| formula | space group | measured | method | atomic volume [Å^3/atom] |
|---|---|---|---|---|
| Ba11Sb3Te5F21 | #156 | - | HSE06+D3 | 22.1 |
| Pd2Hg2In | P4/mbm | - | r²SCAN | 19.4 |
| K2MgRuH6 | #225 | - | rev-vdW-DF2 | 11.3 |
| Ga2GeO5 | #12 | - | r²SCAN | 9.8 |
| Yb2Pd2In | #127 | - | r²SCAN | 21.8 |
| RaPb2F6 | Immm | - | r²SCAN+rVV10 | 18.4 |
| NaIrS2 | #164 | - | r²SCAN+rVV10 | 17.7 |
| Ga2I3 | #148 | Ga2I3 (P21/c): volume 37.40 Å³/atom (diffraction) | r²SCAN+rVV10 | 37.4 |